Formula & Symmetry & Method & Remark & Formation energy [eV/atom] & experiment \\
\hline
V2AlC MAX phase & P63/mmc & rVV10 & - & -0.50 & formation enthalpy -188 kJ/mol (give or take 0.037, at 298 K, from a reaction's equilibrium temperature) \\
Ti$_3$NbAl$_4$ & No. 6 & MACE-MPA-0 (machine-learned potential) & - & -0.36 & - \\
ZrNi6Al & P4/mmm & HSE06 & - & -0.42 & - \\
Cs$_2$RbWF$_6$ & No. 225 & PBEsol & - & -2.35 & - \\
Pb$_4$MgS$_3$Se$_2$ & No. 107 & LDA & - & -0.69 & - \\
LaHI$_2$ & No. 194 & HSE06+D3(BJ) & doubtful: it includes the strain energy of another functional's geometry & -1.74 & - \\
Be$_3$Cd$_5$S$_8$ & No. 160 & AM05 & doubtful: it includes the strain energy of another functional's geometry & -0.60 & - \\
Pb$_7$Se$_6$Te & No. 160 & PBEsol & - & -0.29 & - \\
YSc2Rh3Ni3In3 & Imm2 & LDA & doubtful: it includes the strain energy of another functional's geometry & -0.58 & - \\
HgPb$_3$S$_2$Se$_2$ & No. 25 & LDA & doubtful: it includes the strain energy of another functional's geometry & -0.41 & - \\
Th4N4Br3Cl & I4mm & PBEsol & - & -2.12 & - \\
Rh$_2$ZnGe & No. 123 & PET-MAD-S 1.6 (machine-learned potential) & - & -0.52 & - \\
Au3Ga3SSe5 & Cm & BEEF-vdW & doubtful: it includes the strain energy of another functional's geometry & -0.24 & - \\
TaRhAu$_2$ & No. 123 & RPA@r2SCAN & - & 0.04 & - \\
BaMg$_4$Sn$_2$Si & No. 123 & LDA & - & -0.38 & - \\
SrCaZn & P4/nmm & r2SCAN & - & -0.10 & - \\
SrCoO$_6$Br & No. 149 & MS2 & - & -1.12 & - \\
Mo$_2$PtNi & No. 25 & rSCAN & doubtful: it includes the strain energy of another functional's geometry & -0.15 & - \\
Li2BeGeSe4 & I-4 & PBEsol & - & -0.79 & - \\
Cs2CaMgSb2 & P-4m2 & PBEsol & - & -0.73 & - \\
Ta$_2$VRh & No. 123 & RPA@r2SCAN & - & -0.29 & - \\
SiSbH & No. 156 & SevenNet-0+D3(BJ) (machine-learned potential) & - & 0.14 & - \\
Ca$_3$Cd$_2$Al & No. 123 & rev-vdW-DF2 & doubtful: it includes the strain energy of another functional's geometry & -0.34 & - \\
InGa$_2$NPAs & No. 1 & PET-MAD-S 1.6 (machine-learned potential) & - & -0.27 & - \\
BeAg2SiTe4 & I-42m & HSE06 & - & -0.20 & - \\
La$_2$CdCuSi$_2$ & No. 187 & vdW-DF-cx & - & -0.52 & - \\
Cu$_2$SnSTe$_2$ & No. 36 & MACE-MPA-0 (machine-learned potential) & - & -0.20 & - \\
HfNi5 & F-43m & PBEsol & - & -0.35 & - \\
GaB$_4$P$_4$Sb & No. 82 & PET-OMAD-S (machine-learned potential) & - & -0.20 & - \\
BaTaN3 & Cmcm & PET-OMat-S (machine-learned potential) & - & -0.86 & - \\
SiSbTe3 & R-3 & rVV10 & - & -0.10 & - \\
ordered AuZn$_2$Ge$_{0.5}$Si$_{0.5}$ & No. 187 & LDA & doubtful: it includes the strain energy of another functional's geometry & 0.15 & - \\